{"formula": "Sc2NiPd", "sg": "No. 123", "xc": "HSE06", "bulk modulus [GPa]": 115}
{"formula": "SnSi2", "sg": "I-4m2", "case": "-1% biaxial strain in the (001) plane", "xc": "evGW0@r²SCAN", "computed band gap [eV]": 0.7}
{"formula": "D019 Ni3Sn", "case": "+1.2% uniaxial strain along [1-100]", "xc": "LDA", "density of states within about 0.2 eV of the Fermi level [states/eV per atom]": 0.607}
{"formula": "NaLuP2O6", "sg": "No. 146", "xc": "SevenNet-l3i5 (machine-learned potential)", "remark": "doubtful: it relaxed to a cell whose proportions differ from the given one's by over 8%", "lowest optical phonon at the zone centre (negative if imaginary) [cm⁻¹]": 90.56}
{"formula": "Li2Ba2BiAs", "sg": "No. 187", "xc": "PBEsol", "mean electron mass [m_e]": 0.34}
{"formula": "V5Mo2", "sg": "I4/mmm", "case": "on the lattice of Ta5Mo2", "xc": "HSE06", "computed band gap [eV]": 0.0}
{"formula": "A15 Nb3Au", "case": "-1.5% biaxial strain in the (111) plane", "xc": "HISS", "computed band gap [eV]": 0.0, "experiment": "unstrained Nb3Au (A15, Pm-3n): band gap = 0 eV (a metal, no gap)"}
{"formula": "Zr3S5Te", "sg": "No. 157", "xc": "r²SCAN+rVV10", "volume [Å³/atom]": 25}
{"formula": "Zr2Cd", "sg": "No. 139", "xc": "HSEsol", "computed band gap [eV]": 0.0}
{"formula": "B1 ZnO", "xc": "PBEsol", "remark": "without LO-TO splitting", "top optical phonon [cm-1]": 236, "experiment": "ZnO (P63mc): highest zone-centre phonon = 552 cm⁻¹ (the silent B1 mode, at 10 K, by inelastic neutron scattering, on a single crystal)"}
{"formula": "GaAl3N3As", "sg": "No. 156", "case": "-2.4% biaxial strain in the (0001) plane", "xc": "N12", "volume [Å³/atom]": 12}
{"formula": "Lu2Pt2Ga", "sg": "No. 12", "xc": "HSE06", "density of states within about 0.4 eV of the Fermi level [states/eV per atom]": 0.449}
{"formula": "NbNi2", "sg": "Immm", "xc": "LDA", "remark": "doubtful: it includes the strain energy of another functional's geometry", "energy of formation [eV/atom]": -0.3}
{"formula": "TaAl2", "sg": "P6/mmm", "case": "on the lattice of ZrAl2", "xc": "TM", "density of states within about 0.2 eV of the Fermi level [states/eV per atom]": 1.028, "mean Fermi velocity [10⁵ m/s]": 3.539}
{"formula": "Ti3Pt2PdCu2Al", "sg": "No. 38", "xc": "AM05", "density of states within about 0.2 eV of the Fermi level [states/eV per atom]": 0.918}
{"formula": "SrSnV2O8", "sg": "No. 164", "case": "-4.5% biaxial strain in the (11-20) plane, other dimensions held", "xc": "PBEsol", "remark": "without LO-TO splitting", "top optical phonon [cm-1]": 1022}
{"formula": "MgCdSnS3", "sg": "No. 156", "xc": "PBEsol", "lowest optical phonon at the zone centre (negative if imaginary) [cm⁻¹]": 67.34}
{"formula": "ScRhPtSn", "sg": "No. 119", "xc": "PBEsol", "resistivity times mean free path, ρλ (mean over directions) [10⁻¹⁶ Ω m²]": 31.71, "resistivity times mean free path, ρλ (in the basal plane) [10⁻¹⁶ Ω m²]": 48.52, "resistivity times mean free path, ρλ (along c) [10⁻¹⁶ Ω m²]": 18.73, "Poisson's ratio (Hill average)": 0.337, "longitudinal speed of sound in a polycrystal [km/s]": 4.694, "transverse speed of sound in a polycrystal [km/s]": 2.326}
{"formula": "Nb2O5", "sg": "Ama2", "xc": "SevenNet-0 (machine-learned potential)", "highest zone-centre vibration of the computed cell [cm⁻¹]": 1000}
{"formula": "scheelite-type ScVO4", "sg": "I41/a", "case": "-0.75% biaxial strain in the (001) plane", "xc": "SevenNet-0+D3(BJ) (machine-learned potential)", "energy relative to the unstrained cell [meV/atom]": 1.178, "mean in-plane stress, positive in tension [GPa]": -2.389}
{"formula": "Al2BAs3", "sg": "No. 156", "case": "+1% biaxial strain in the (0001) plane", "xc": "r²SCAN", "energy relative to the unstrained cell [meV/atom]": 2.177, "mean in-plane stress, positive in tension [GPa]": 1.738}
{"formula": "ordered Mg1.5Zn0.5SiO4", "sg": "No. 166", "xc": "SevenNet-l3i5 (machine-learned potential)", "volume [Å³/atom]": 10}
{"formula": "Ra2LaAsO6", "sg": "Fm-3m", "xc": "PET-MAD-S 1.6 (machine-learned potential)", "bulk modulus [GPa]": 127}
{"formula": "InAl2P2Bi", "sg": "No. 8", "xc": "r²SCAN", "mean electron mass [m_e]": 0.10}
{"formula": "AgSbF6", "sg": "No. 148", "case": "at 12 GPa", "xc": "PBEsol", "remark": "doubtful", "computed smallest direct gap [eV]": 1.292}
{"formula": "CaZr2SeO8", "sg": "No. 65", "xc": "HSE06", "computed band gap [eV]": 3.0}
{"formula": "Ga5NAs4", "sg": "R3m", "xc": "BEEF-vdW", "density of states within about 0.2 eV of the Fermi level [states/eV per atom]": 0.079}
{"formula": "CaInMnF6", "sg": "No. 149", "xc": "PBEsol", "remark": "doubtful", "density [g/cm³]": 3.595, "mean distance to the nearest neighbour [Å]": 2.063, "lattice constant c [Å]": 5.387, "mean distance from the Mn site to its 6 nearest neighbours [Å]": 1.954}
{"formula": "Ga4N2AsSb", "sg": "Pmm2", "xc": "r²SCAN", "lowest optical phonon at the zone centre (negative if imaginary) [cm⁻¹]": -104.9}
{"formula": "NbIrCo", "sg": "No. 194", "case": "+3.6% uniaxial strain along [11-20]", "xc": "PBEsol", "density of states within about 0.2 eV of the Fermi level [states/eV per atom]": 0.794, "energy relative to the unstrained cell [meV/atom]": 18.76, "uniaxial stress, positive in tension [GPa]": 12.20}
{"formula": "Na2YScS4", "sg": "No. 10", "xc": "r²SCAN", "static permittivity": 14}
{"formula": "Ca2NiPtIn4", "sg": "No. 38", "xc": "PBEsol", "bulk modulus [GPa]": 71}